ZnMgSe2 (space group R3m) | HSE06@PBE | calculated minimum direct energy gap 2.634 eV
SnSiO4 (space group C2), -1% uniaxial strain along [100] | PBE | calculated minimum direct energy gap 2.873 eV
AlGa6InN8 (space group Pm), +1% biaxial strain in the (010) plane, other dimensions held | PBEsol | calculated minimum direct energy gap 1.306 eV
PbFCl-type CaHBr | revPBE+D3(BJ) (remark: doubtful: it relaxed to a cell whose proportions differ from the given one's by over 8%) | calculated minimum direct energy gap 3.808 eV
2H-Si, +1% uniaxial strain along [1-100] | PBE0 | calculated minimum direct energy gap 2.351 eV [observed: unstrained Si (phase not stated): smallest direct gap 3.4 eV (4.2 K, at the Γ point)]
RbO (space group Immm) | HSE06@PBE | calculated minimum direct energy gap 3.496 eV
Al2Ga3In3N8 (space group Cm) | LDA | calculated minimum direct energy gap 0.845 eV
CuPt-ordered AlInP2 | GW (G₀W₀@LDA) | calculated minimum direct energy gap 2.061 eV [observed: Al0.5In0.5P (alloy, F-43m): smallest direct gap 2.61 eV (film, 6e+17 carriers per cm³, p-type cladding layer in laser structure, photoreflectance)]
BAl2Sb3 (space group I-4m2) | r2SCAN | calculated minimum direct energy gap 0.308 eV
ZnNaP (space group P4/nmm), +3% uniaxial strain along [001], other dimensions held | PBE | calculated minimum direct energy gap 0.808 eV
ZnCs4Cl6 (space group Im-3m), -3% uniaxial strain along [001] | HSE06@PBE | calculated minimum direct energy gap 5.349 eV
InSe, free-standing 2D crystal, +1.6% uniaxial strain in its plane, at right angles to a shortest lattice vector, other dimensions held | HSE06@PBE | calculated minimum direct energy gap 1.923 eV
t-Se, -0.8% biaxial strain in the (0001) plane | HSE06@PBE | calculated minimum direct energy gap 0.986 eV [observed: unstrained Se (P3221): smallest direct gap 1.95 eV (at an unstated temperature)]
PbFCl-type SrFBr | r2SCAN+rVV10 | calculated minimum direct energy gap 5.763 eV
GaIn2Sc5N8 (space group Cm) | RPBE | calculated minimum direct energy gap 1.127 eV
hexagonal Li3P, +1% biaxial strain in the (11-20) plane | r2SCAN | calculated minimum direct energy gap 2.529 eV